Computed values

compound; space group; system; functional; calculated band gap E_g [eV]; experimental value
AlGa5P2As4; R3; +1.2% [1-100] uniaxial strain; r2SCAN+D3(BJ); 1.2; -
ZnMg2C3N6; C2/m; -; DD-RSH-CAM; 5.9; -
GaCdCrF6; P312; -; DD-RSH-CAM; 7.0; -
Al2Ga2N3As; P3m1; under an applied pressure of 10 GPa; hybrid DFT (HSE06); 0.0; -
YSi2; P6/mmm; -0.8% [0001] uniaxial strain; TPSS; 0.0; unstrained YSi2 (phase not stated): band gap 0 eV (metallic, no gap)
V2LuYSe8; I-4; (001) biaxial strain, ε = +1.5%; hybrid DFT (HSE06); 0.9; -
MoTaSe2Te2; P3m1; (0001) biaxial strain, ε = -0.8%; hybrid DFT (HSE06); 0.0; -
In10PN; P2/m; lattice fixed to that of Y10PN; hybrid DFT (HSE06); 0.0; -
Pb5SrTe6; C2/m; (010) biaxial strain, ε = +3%; MS-B86bl; 1.1; -
GaRb3P2O8; C2/m; -; r2SCANh; 6.0; -
PbHfO4; I41/a; -; hybrid DFT (HSE06); 2.8; -
cubic ZrBaO3; -; +2% [001] uniaxial strain; TASK; 4.4; unstrained ZrBaO3 (perovskite, Pm-3m): band gap 5.0 eV (powder, optical spectroscopy)
Ge2Sb2O; Cmc21; -; hybrid DFT (HSE06); 0.5; -
HfSn2S5Se; P3m1; on the lattice of HfTi2S5Se; HSE06+D3(BJ); 0.5; -
CsH2N; P21/m; -; hybrid DFT (HSE06); 3.4; -
ZrTi4MoN6; P3m1; -; HSE12; 0.0; -
K4H3F; I4/mmm; under an applied pressure of 6 GPa; HISS; 5.4; -
AlGaSb2; P2/m; -; hybrid DFT (HSE06); 0.4; -
AuCuK2O4; Amm2; -; DD-r2SCANH; 3.7; -
CoFeMn2Ba2P4; C222; -; WC; 0.0; -
cristobalite-type PNO; I212121; (010) biaxial strain, ε = +2%; GLLB-SC; 8.1; -
Cu2YGeP; I4mm; -; hybrid DFT (HSE06); 0.0; -
KCsSe; R-3m; -; DFT (r2SCAN); 2.3; -
NiCr4AgSe8; F-43m; -; DFT (r2SCAN); 0.0; -